Simulation summary

Calculations on a 2D form of silicon ditelluride (SiTe2) in #14 (2 layers) with HSE06+D3 yield a computed smallest direct gap of 2.119 eV.
Calculations on the (100) facet of Cs2RuO2Cl4 in #139 (10.9 Å film) with HISS+SOC yield a computed smallest direct gap of 3.542 eV.
Calculations on the (100) facet of ordered InP0.5As0.5 in #31 (8.5 Å film) with HISS yield a computed smallest direct gap of 1.993 eV.
Calculations on ZnAlPS in #160 with HISS yield a computed smallest direct gap of 3.558 eV and a hole mass (harmonic mean over directions) of 0.377 m_e.
Calculations on the (100) facet of Rb2CuAuCl2Br4 in #139 (3.7 Å film) with HSE yield a computed smallest direct gap of 1.479 eV.
With WC, we obtain for HfSnS4 in #15 a computed smallest direct gap of 0.890 eV.
Calculations on Pb4SnS5 in R-3m with TASK yield a computed smallest direct gap of 0.969 eV.
Calculations on the (110) facet of Ca4PbTe5 in #139 (9.5 Å film) with GGA-PBEsol yield a computed smallest direct gap of 1.209 eV.
Calculations on the (10-10) facet of β-beryllium nitride (7.4 Å film) with N12-SX yield a computed smallest direct gap of 4.063 eV. In the lab, Be3N2 (Ia-3) shows a band gap of 3.8 eV (film, ellipsometry).
With GGA-PBEsol, we obtain for the (100) facet of rubidium calcium chloride (RbCaCl3) in #127 (11.1 Å film) a computed smallest direct gap of 4.893 eV.
Calculations on a sheet of W2SeTe3 in Pmc21 (1 layer) with DFT-LDA yield a computed smallest direct gap of 1.151 eV.
Calculations on the (11-20) facet of MgZn3SSe3 in #156 (6.0 Å film) with r²SCAN yield a computed smallest direct gap of 3.028 eV.